First-principles data

CuMo$_8$ [I4/mmm], +1.5% strain applied along the [110] axis
functional: PET-OMAD-S (machine-learned potential)
atomic volume: 15.1 Å³ per atom

Na2MnSnSe4 [I-4], +1.2% uniaxial strain along [001]
functional: PBEsol
atomic volume: 28.3 Å³ per atom

NbPt$_7$ [Fm$\bar{3}$m]
functional: GFN1-xTB (tight binding)
VRH shear modulus G: 16.99 GPa
polycrystalline Young's modulus (Hill): 49.39 GPa
C$_{11}$: 202.4 GPa
C$_{12}$: 163.3 GPa
C$_{44}$: 15.46 GPa
polycrystalline Poisson's ratio ν (Hill average): 0.453

CuSnZr [Pnma]
functional: TM
E$_f$: -0.52 eV per atom

AlO$_4$Pt [I4$_1$md]
functional: r²SCAN
a: 6.289 Å
cell parameter along the c axis: 5.992 Å
ρ: 8.019 g/cc
mean nearest-neighbour distance: 1.897 Å

MgSn3O4 [I4mm], +1.2% shear strain between [110] and [001]
functional: LDA
CBM effective mass: 0.46 mₑ

Hg$_4$S$_4$SeZn [R3m]
functional: SevenNet-0 (machine-learned potential)
bulk elastic modulus: 48 GPa

Ir$_2$NiPt [Cmcm]
functional: PBEsol
bulk elastic modulus: 320 GPa

O1-NiO2 [P-3m1], +3% uniaxial strain along [0001], other dimensions held
functional: LAK
CBM effective mass: 0.92 mₑ

Ni$_3$Sn [Pm$\bar{3}$m], using the Ni$_3$Fe cell parameters
functional: r²SCAN
C$_{44}$: 191.7 GPa
maximum atom-resolved spin moment: 0.000 μB
polycrystalline Poisson's ratio ν (Hill average): 0.324
isotropic aggregate V$_P$: 7.001 km s⁻¹
speed of sound (shear waves, polycrystal): 3.570 km s⁻¹
Debye temperature Θ$_D$ from the average sound velocity: 538.1 K

F$_6$NiTa [Fm$\bar{3}$m]
functional: r²SCAN+rVV10
density of states within about 0.2 eV of the Fermi energy: 1.470 states/eV per atom
spin polarization near the Fermi level: 31.41 %
maximum atom-resolved spin moment: 1.459 μB

Ca$_2$Ge$_3$MgPt$_4$ [P$\bar{4}$m2]
functional: rev-vdW-DF2
density of states within about 0.2 eV of the Fermi energy: 0.598 states/eV per atom

tetragonal ClOY
functional: GAM
E$_f$: -2.76 eV per atom
experiment: formation enthalpy = -1005 kJ/mol (powder, 298 K, solution calorimetry in 4 N HCl)

Co$_6$Ir$_3$Rh [P3m1]
functional: MACE-MPA-0 (machine-learned potential)
min. optical phonon freq. at Γ (imag. as negative): 35.66 cm^-1

ordered Mg$_{1.5}$Zn$_{1.5}$P$_2$ [P$\bar{4}$3m]
functional: r²SCAN+rVV10
remark: doubtful: it includes the strain energy of another functional's geometry
E$_f$: -0.36 eV per atom

wolframite-type MgO$_4$W [P2/c], -1% strain applied along the [010] axis
functional: PET-OMAD-S+D3(BJ) (machine-learned potential)
atomic volume: 10.7 Å³ per atom
experiment: unstrained MgO4W (P2/c): volume = 11.00 Å³/atom (diffraction)

Hf5MoNi4 [P4/mmm], on the lattice of Hf5MoRu4
functional: SevenNet-l3i5 (machine-learned potential)
VRH shear modulus G: 30.43 GPa
polycrystalline Young's modulus (Hill): 84.65 GPa
C$_{11}$: 178.1 GPa
C$_{12}$: 99.89 GPa
C$_{13}$: 106.8 GPa
C$_{33}$: 182.9 GPa

S$_2$Se$_4$V$_2$W [P3m1]
functional: r²SCAN+D3(BJ)
a: 3.262 Å
cell parameter along the c axis: 19.54 Å
ρ: 6.142 g/cc
mean nearest-neighbour distance: 2.456 Å
distance from tungsten to the closest atom in its first coordination shell: 2.427 Å
d$_{max}$ from W to its first coordination shell: 2.427 Å

Ba$_3$Nb$_2$O$_9$Sr [P6$_3$/mmc], under biaxial strain of +1% in the (0001) plane
functional: PBEsol
atomic volume: 16.5 Å³ per atom
experiment: unstrained Ba3Nb2O9Sr (P63/mmc): volume = 16.33 Å³/atom (diffraction)

C8H14O4 [P1], at 1.5 GPa
functional: HSE06+D3(BJ)
CBM effective mass: 5.45 mₑ

Br$_2$Ga [Cm]
functional: mTASK
orientationally averaged effective hole mass (harmonic average): 0.739 mₑ

AlAsGaP [Pmm2], external pressure of 6 GPa
functional: PBEsol
atomic volume: 20.1 Å³ per atom

CoO$_3$Zr [R$\bar{3}$]
functional: HSE12s
magnetization M: 0.60 μB/atom

rock-salt CdSe
functional: HSE06
remark: doubtful
computed minimum vertical band gap: 1.796 eV
experiment: CdSe (P63mc): band gap = 1.74 eV (300 K)